Computed values

cesium tetrachloromercurate (Cs2HgCl4) in P21 by r²SCAN (remark: doubtful: it includes the strain energy of another functional's geometry) => formation energy from the elements -1.6 eV/atom
Na2Mn2PAs in P4mm by LDA => D(E) averaged from about 0.4 eV below to about 0.4 eV above E_F 0.595 states/eV per atom, spin polarization near E_F -18.69 %, max. atomic spin moment m_s 1.888 Bohr magnetons
Al2NP in P3m1, (11-20) surface, 8.7 Å film by GGA-PBEsol => calculated E_gap 1.0 eV
LaPd2Sb2 in P4/nmm, Ge substituting for Sb (5-fold site), 12.5% Ge by r²SCAN => D(E) averaged from about 0.4 eV below to about 0.4 eV above E_F 0.412 states/eV per atom
gallium(III) oxide (Ga2O3) in R-3, (11-20) facet, 10.2 Å film by GGA-PBE => CBM depth below vacuum 5.6 eV [measured: Ga2O3 (C2/m): electron affinity 4 eV]
rock-salt aluminum nitride (0 0 1) surface, 4.0 Å film by HSE06@PBE => CBM depth below vacuum 1.6 eV [measured: AlN (P63mc): electron affinity 1.9 eV]
WMoSe4 in P-6m2, V substituting for W, 1 in 4 by vdW-DF-cx (remark: doubtful: the moment doesn't fit the electron count, so bands are partly filled on this k-mesh) => calculated maximum gap around the Fermi energy 0.662 eV, calculated energy separation between the highest filled and lowest empty states 0.000 eV [measured: Mo0.5W0.5Se2 (monolayer, P63/mmc): optical gap 1.57 eV (monolayer, 300 K, photoluminescence)]
Fe2Pt3Ni3 in Pmm2 by LDA => D(E) averaged from about 0.4 eV below to about 0.4 eV above E_F 1.068 states/eV per atom, spin polarization near E_F -44.34 %, max. atomic spin moment m_s 2.889 Bohr magnetons
CdMgZn2Se4 in P-42m by PET-OMat-S (machine-learned potential) => VRH shear modulus G 21.35 GPa, polycrystalline Young's modulus (Hill) 56.05 GPa, highest zone-center phonon frequency of the computed cell 283.4 cm⁻¹, enthalpy of mixing ΔH_mix from the P-43m end members CdZn3Se4 and CdMg3Se4 4.743 meV/atom, polycrystalline Poisson's ratio ν (Hill average) 0.312, longitudinal sound speed in the polycrystalline material 4.094 km s⁻¹
In4NAs3 (11-20) surface in R3m, 4.1 Å film by r²SCAN => ionization potential 5.5 eV
ZrSeTe in P3m1 by optB88-vdW => D(E) averaged from about 0.4 eV below to about 0.4 eV above E_F 0.263 states/eV per atom
Al3PbSr2Ge3H3 in R3 by PET-MAD-S 1.6 (machine-learned potential) (remark: doubtful: the cell and its end members may not have kept one structure) => enthalpy of mixing ΔH_mix from the P3m1 end members SrAlGeH and PbAlGeH 9.010 meV/atom
Mg2AlNbO6 in R3 by HSE06@PBE => calculated maximum gap around the Fermi energy 6.022 eV, calculated energy separation between the highest filled and lowest empty states 6.022 eV
hafnium titanate (HfTiO4) in P-421m, (1 0 0) facet, 4.7 Å film by GGA-PBE (remark: doubtful: it includes the strain energy of another functional's geometry) => E_surf 0.8 J/m2
SnTiCdZnO6 in R3 by GGA-PBEsol (remark: doubtful) => hole conductivity effective mass (directional harmonic mean) 2.198 m_0
TaAsP in C2/m by GGA-PBEsol => VRH shear modulus G 107.3 GPa, polycrystalline Young's modulus (Hill) 262.7 GPa, polycrystalline Poisson's ratio ν (Hill average) 0.224, longitudinal sound speed in the polycrystalline material 5.639 km s⁻¹, transverse acoustic velocity v_T in polycrystalline form 3.364 km s⁻¹, Debye temperature (elastic) 433.3 K